Simulation summary

At the DFT-PBEsol level, MgSnGe₂O₆ (001) (C2/c) (thickness t = 8.0 Å) shows a surface energy of 0.8 J/m².

According to MVS, a neutral Ba vacancy (site 2 of 2) in Ba3YHf2O9 (P-3m1) (30-atom cell) has a density of states within about 0.4 eV of the Fermi level of 0.827 states/eV per atom.

At the DFT-HSE06 level, the neutral sulfur vacancy (V_S) (site 2 of 4) in Mg₃Zn₃S₄Se₂ (Cm) (36-atom supercell, referenced to the pure elements) shows a formation energy of 4.3 eV.

At the r²SCAN+D3(BJ) level, substitutional arsenic on the sulfur site (As_S) in GaSF (Pnnm) (1 out of 8) (remark: doubtful: the cell isn't fully relaxed) shows a net spin moment of the cell of 1 μB and a largest spin moment on one atom of 0.436 μB.

At the r²SCAN+D3(BJ) level, substitutional tin on the antimony site (Sn_Sb) (3-fold site) in YSb₄Te₇ (P3̄m1) (1 out of 12) shows a lattice constant a of 4.328 Å, a lattice constant c of 24.32 Å, a mean distance from the doped site to its 3 nearest neighbours of 3.079 Å and a change in volume per atom of 0.390 %.

At the MACE-MPA-0 (machine-learned potential) level, HfTi3Zr4O4 (P3m1) shows a volume of 15 Å³ per atom.

At the r²SCAN+D3(BJ) level, Sb₂SeTe₂ (P1̄) (remark: doubtful: the gap is so narrow that the bands may be inverted) shows a hole mass (harmonic mean over directions) of 0.109 m_e.

At the N12 level, BaCu2InSe2S2 (Fmm2) shows a density of states within about 0.4 eV of the Fermi level of 0.343 states/eV per atom and an energy of mixing from BaCu2InS4 and BaCu2InSe4 in the I-42m structure of 13.61 meV/atom.

At the DFT (LDA) level, Cs₂KRbTe₂Se₄ (Cm) shows a mean electron effective mass of 0.60 electron masses.

At the DFT-PBEsol level, substitutional indium on the tantalum site (In_Ta) in A15 Ta₃Sn (1 out of 24) shows a density of states within about 0.4 eV of the Fermi level of 0.788 states/eV per atom.

At the HISS level, the (110) surface of Co5Si (P4/mmm) (3.6 Å film) shows a calculated band gap of 0.0 eV.

According to DFT-r2SCAN, substitutional boron on the carbon site (B_C) in Mo₂GaC MAX phase (P6₃/mmc) (1 out of 8) has a substitution energy of -0.5 eV.

According to MACE-MPA-0+D3(BJ) (machine-learned potential), Rb₂PdSSe (Cm) has a formation energy of -0.9 eV per atom.

At the DFT-r2SCAN level, neutral zirconium on the scandium site (Zr_Sc) (3-fold site) in Sc₈ZrN₆ (R3̄) (30-atom supercell, referenced to the pure elements) shows a formation energy of 0.5 eV.

At the DFT-r2SCAN level, the (10-11) surface of Ta7Cr6 (R-3m) (4.2 Å film) shows a density of states within about 0.2 eV of the Fermi level of 1.225 states/eV per atom.

According to DFT (LDA), Zr3Pt4Si4 (Immm) has a calculated band gap of 0.0 eV.

At the PET-MAD-S 1.6 (machine-learned potential) level, Mg2In3 (R-3m) shows a bulk modulus of 41 GPa.

At the DFT-HSE06 level, PtIn₅ (110) (I4/mcm) (thickness t = 3.5 Å) (remark: doubtful: it includes the strain energy of another functional's geometry) shows a surface energy of 0.6 J/m².

According to DFT-r2SCAN, substitutional tantalum on the tungsten site (Ta_W) in WAl₃ (Pmm2) (1 out of 8) has a density of states within about 0.4 eV of the Fermi level of 0.321 states/eV per atom.

According to HLE17, substitutional tungsten on the copper site (W_Cu) in copper aluminum ditelluride (I4̄2d) (1 out of 8) has a calculated widest gap near the Fermi level of 0.503 eV and a calculated gap between filled and empty levels of 0.000 eV. In experiments on undoped CuAlTe2 (I-42d), the band gap is 2.06 eV.

According to HISS, Nb substituting for Hf in Hf2MnPd9 (P4/mmm) (1 in 4) has a density of states within about 0.4 eV of the Fermi level of 0.173 states/eV per atom, a spin polarisation near the Fermi level of 7.85 %, a net spin moment of the cell of 9.27 μB and a largest spin moment on one atom of 4.607 μB.

At the DFT-r2SCAN level, substitutional bromine on the selenium site (Br_Se) (next to 1 Cu and 2 Sb) in BaCu₂Sb₂Se₆ (P1̄) (1 out of 18) shows a lattice constant a of 6.082 Å, a lattice constant b of 7.575 Å, a lattice constant c of 8.809 Å, a mean distance from the doped site to its 3 nearest neighbours of 2.885 Å and a change in volume per atom of -1.013 %.

At the TM level, TiTaSb (I4/mmm) shows a density of states within about 0.4 eV of the Fermi level of 0.631 states/eV per atom.

At the DFT (LDA) level, Ag₂CdGeS₄ (Pna2₁) (remark: doubtful: it includes the strain energy of another functional's geometry) shows a formation energy of -0.4 eV per atom.

According to DFT-r2SCAN, the (010) surface of MoRhP (Pnma) (3.9 Å film) has a density of states within about 0.2 eV of the Fermi level of 1.201 states/eV per atom.

At the r²SCAN+rVV10 level, substitutional silver on the gold site (Ag_Au) (10-fold site) in MgAu₅As (P4/mmm) (1 out of 20) shows a density of states within about 0.4 eV of the Fermi level of 0.342 states/eV per atom.

At the DFT-HSE06 level, SrO2 (Immm) shows a volume of 15 Å³ per atom. Experiment gives SrO2 (I4/mmm) a volume of 13.76 Å³/atom (diffraction).

According to DFT (LDA), ZrNbMn₂ (110) (Fm3̄m) (thickness t = 8.7 Å) has a density of states within about 0.2 eV of the Fermi level of 1.374 states/eV per atom and a spin polarisation near the Fermi level of -27.70 %.

At the DFT-PBEsol level, Ni₃Ga₂Al (P3̄m1) shows a formation energy of -0.5 eV per atom.

According to MACE-MPA-0 (machine-learned potential), Ba₂CaBiO₆ (R3̄) has a formation energy of -2.2 eV per atom.

According to r²SCAN+D3(BJ)+SOC, IrRhZnSi (110) (F4̄3m) (thickness t = 6.3 Å) (remark: doubtful) has a density of states within about 0.2 eV of the Fermi level of 0.443 states/eV per atom.

At the DFT-HSE06 level, Cs₂CuAuCl₂Br₄ (100) (I4/mmm) (thickness t = 14.9 Å) shows an ionization potential of 6.5 eV.